## AlSe2 (space group Pa-3)
PBEsol+D3(BJ) results
remark: doubtful: it includes the strain energy of another functional's geometry
formation energy: -0.5 eV per atom

## K2GeI6 (space group I4/m)
DFT-PBEsol results
formation energy: -1.0 eV per atom

## Fe3PdNi12 (space group P4/mmm)
PET-OMat-S (machine-learned potential) results
formation energy: -0.1 eV per atom

## Mg2Hf2Ti (space group I4/mmm)
PET-OMat-S (machine-learned potential) results
formation energy: 0.0 eV per atom

## Ca2LiGa3Al4 (space group P-4m2)
rVV10+SOC results
remark: doubtful: it includes the strain energy of another functional's geometry
formation energy: -0.3 eV per atom

## titanium(II) telluride (space group P-6m2)
OFR2 results
formation energy: -0.7 eV per atom

## RhCu6Pt (space group P-6m2)
hybrid DFT (HSE06) results
formation energy: -0.1 eV per atom

## Hf6CoS2 (space group P-62m)
PET-OMat-S (machine-learned potential) results
formation energy: -0.6 eV per atom

## LaYSbP (space group R3m)
DFT-PBEsol results
formation energy: -1.4 eV per atom

## LiB3S5 (space group P1)
rSCAN results
remark: doubtful: it includes the strain energy of another functional's geometry
formation energy: -0.7 eV per atom

## La12Pb3Al (space group P4/mmm)
PET-MAD-S 1.6 (machine-learned potential) results
formation energy: -0.4 eV per atom

## niobium(IV) oxide (space group Fm-3m)
hybrid DFT (HSE06) results
remark: doubtful: a missing or small moment may come from starting with too little spin, or none
formation energy: -2.3 eV per atom
experiment: NbO2 (I41/a): formation enthalpy -796 kJ/mol (298 K, thermochemical tables)

## Ti3W3Al2C4 (space group P3m1)
DFT (r2SCAN) results
formation energy: -0.6 eV per atom

## MoPtCo (space group P21/m)
DFT (r2SCAN) results
remark: doubtful: it includes the strain energy of another functional's geometry
formation energy: -0.1 eV per atom

## SnGe4Se5 (space group Immm)
OFR2 results
remark: doubtful: it includes the strain energy of another functional's geometry
formation energy: -0.2 eV per atom

## HgSnSTe (space group I-4m2)
DFT (r2SCAN) results
formation energy: -0.2 eV per atom

## La2RhNiB2N2 (space group P-4m2)
hybrid DFT (HSE06) results
formation energy: -1.1 eV per atom

## Y2Pd4In3 (space group P-3m1)
DFT (r2SCAN) results
formation energy: -0.8 eV per atom

## WCrCo (space group Imma)
RPA@r2SCAN results
formation energy: 0.1 eV per atom

## NiCu3 (space group Pmm2)
DFT (r2SCAN) results
formation energy: 0.0 eV per atom

## Ti3V2Mn3 (space group Immm)
DFT (r2SCAN) results
formation energy: -0.1 eV per atom

## TaNiSi2 (space group Cmcm)
r2SCAN+rVV10 results
formation energy: -0.3 eV per atom

## CaAu3Ni2 (space group P6/mmm)
r2SCAN+rVV10 results
formation energy: -0.2 eV per atom

## BaIrGa6 (space group P4/mmm)
SevenNet-0 (machine-learned potential) results
formation energy: -0.4 eV per atom